| Compound | Space group | Method | Remark | Energy of formation [eV/atom] | expt. |
|---|---|---|---|---|---|
| Fe2NbBa3S9 | P-3m1, no. 164 | PBEsol | - | -1.19 | - |
| RbB3S5 | P1 | r2SCAN-L | doubtful: it includes the strain energy of another functional's geometry | -0.76 | - |
| Pt5Re | P-62m, no. 189 | AM05 | doubtful: it includes the strain energy of another functional's geometry | -0.01 | - |
| CsK5P2 | P3m1 | RPA@r2SCAN | - | -0.31 | - |
| LaNaK2F6 | P4/mcc, no. 124 | PET-MAD-S 1.6 (machine-learned potential) | - | -3.47 | - |
| InMnY | C2/m, no. 12 | r2SCAN+rVV10 | doubtful: it includes the strain energy of another functional's geometry | -0.08 | - |
| NiFe7 | Pmmm, no. 47 | PBEsol | - | 0.03 | - |
| CuMnYP2 | I-4m2, no. 119 | SevenNet-0 (machine-learned potential) | not the ground state | -0.82 | - |
| SnMg2Se4 | I-42m, no. 121 | BLYP+D3(BJ) | - | -0.92 | - |
| titanite-type CaGe2O5 | C2/c, no. 15 | HSE06 | - | -2.20 | - |
| GaHg2NaO4 | I-42m, no. 121 | HSE06 | - | -1.04 | - |
| M'-YTaO4 | P2/c | SevenNet-l3i5 (machine-learned potential) | - | -3.25 | formation enthalpy -3.571 eV/atom (M' monoclinic, powder, 298 K, oxide melt solution calorimetry with literature oxide enthalpies) |
| Sn3Pu | Pm-3m, no. 221 | PBEsol | not the ground state | -0.52 | - |
| CrV2B6 | P6/mmm, no. 191 | MS-PBEl | doubtful: it includes the strain energy of another functional's geometry | -0.58 | - |
| PdHCl6 | C2/m, no. 12 | rev-vdW-DF2 | - | -0.37 | - |
| TiW3Si2C6 | P3m1 | HSE06 | doubtful: it includes the strain energy of another functional's geometry | 0.28 | - |